Simulation summary

AlPt8 (I4/mmm, tetragonal), -3% [001] uniaxial strain
functional: vdW-DF-C09
average DOS within approximately ±0.2 eV of the Fermi level: 0.919 states/eV per atom
energy relative to the unstrained structure: 5.324 meV atom⁻¹
σ_uniaxial (tensile > 0): -3.445 GPa

FePb4 (P4/mcc, tetragonal)
functional: HSE06
remark: doubtful
bulk modulus: 39 GPa

Nb3Au (Pm-3n), -3.6% biaxial strain in the (001) plane
functional: SevenNet-l3i5 (machine-learned potential)
energy relative to the unstrained structure: 44.34 meV atom⁻¹
half-trace of the in-plane stress tensor (compression negative): -11.44 GPa

C10H14N4NiO10 (P-1, triclinic)
functional: rVV10
atomic volume: 9.4 Å3/atom
lab value: volume 9.80 Å³/atom (296 K, diffraction)

Co3Ga2Zn2 (R-3m, rhombohedral)
functional: r2SCAN
crystal density: 8.331 g/cm³
⟨dNN⟩: 2.399 Å
a-axis length: 4.025 Å
unit-cell edge length c: 19.05 Å
⟨d⟩ from the Zn site to its 7 NNs: 2.450 Å

Al4Ba2Ga3Ge (P-4m2, tetragonal), biaxially strained by +1.5% in the (001) plane
functional: vdW-DF-cx
average DOS within approximately ±0.2 eV of the Fermi level: 0.247 states/eV per atom

Co4NiRuTi4 (P4/mmm, tetragonal), biaxially strained by +0.75% in the (001) plane
functional: PET-OMat-S (machine-learned potential)
energy relative to the unstrained structure: 1.521 meV atom⁻¹
half-trace of the in-plane stress tensor (compression negative): 2.491 GPa

L10 AuCu (P4/mmm), -0.8% uniaxial strain along [110]
functional: r2SCAN
calculated bandgap: 0.00 eV

Ag2AlTe4Zn (Ama2, orthorhombic)
functional: PET-OMat-S (machine-learned potential)
bulk modulus: 40 GPa

CuRu7 (Fm-3m, cubic)
functional: MACE-MPA-0 (machine-learned potential)
isotropic shear modulus μ (Hill approximation): 151.6 GPa
Hill-averaged Young's modulus: 386.8 GPa
elastic stiffness c11: 426.4 GPa
elastic stiffness c12: 218.0 GPa
elastic stiffness c44: 194.9 GPa
Poisson's ratio (Voigt–Reuss–Hill average): 0.276

FeNiPt6 (I4/mmm)
functional: SevenNet-0 (machine-learned potential)
elastic stiffness c44: 74.55 GPa
Poisson's ratio (Voigt–Reuss–Hill average): 0.331
longitudinal sound speed in the polycrystalline material: 3.579 km/s
transverse sound velocity vt of the polycrystalline aggregate: 1.801 km/s
θD from elastic constants: 246.5 K

Cd2Zn5S4Se3 (R3m)
functional: PBEsol
formation enthalpy: -0.68 eV per atom